Calculated properties

HSEsol+SOC predicts that NaAgO2 (C2/c) has a computed electronic band gap of 2.87 eV.

DD-r2SCANH gives ZrO2 (C2/m) a computed electronic band gap of 6.86 eV. As measured, ZrO2 (phase not stated) has a band gap of 5.8 eV (indirect).

B3LYP+SOC predicts that MgB2S4 (I4/m) has a computed electronic band gap of 3.64 eV.

LDA+U predicts that CuSiO3 (Pmma) (uniaxial strain ε = -1.5% along [010]) (remark: not the ground state) has a computed electronic band gap of 1.60 eV. As measured, unstrained CuSiO3 (dehydrated dioptase, R-3) has a band gap of 3.52 eV (powder, 300 K, UV-VIS reflectance).

WC predicts that SrO2 (Immm) (5 GPa) has a computed electronic band gap of 2.27 eV.

SCAN gives NaAlSe2 (C2) a computed electronic band gap of 3.22 eV.

HSE gives CuAu-ordered InGaP2 a computed electronic band gap of 1.80 eV. Experiment gives InGaP2 (phase not stated) a band gap of 1.86 eV (lattice-matched to GaAs; varies with ordering).

BLYP gives CuIn4Sb4S (R3m) (using the CdIn4Sb4S cell parameters) a computed electronic band gap of 0.00 eV.

DFT-LDA predicts that Hf2ZrCN2 (P3m1) (uniaxial strain ε = +3% along [11-20]) has a computed electronic band gap of 0.00 eV.

DFT-LDA predicts that AuMgBi (P3m1) has a computed electronic band gap of 0.00 eV.

GW (G₀W₀@HSE06) predicts that InAl3P4 (P-4m2) (2 GPa) has a computed electronic band gap of 2.50 eV.

GLLB-SC gives MgZnTe2 (P3m1) a computed electronic band gap of 2.17 eV.

SOGGA11-X predicts that cubic CdS (F-43m) (uniaxial strain ε = -2% along [110]) has a computed electronic band gap of 3.83 eV. As measured, unstrained CdS (sphalerite, F-43m) has a band gap of 2.42 eV (298 K).

GGA-PBEsol predicts that MgPdCuGa (F-43m) has a computed electronic band gap of 0.00 eV.

PBEsol+SOC predicts that AsRhF6 (R-3) has a computed electronic band gap of 1.12 eV.

HSE12 predicts that Mg2PbSiSb4 (I-4) (+1.6% biaxial strain in the (001) plane) has a computed electronic band gap of 0.81 eV.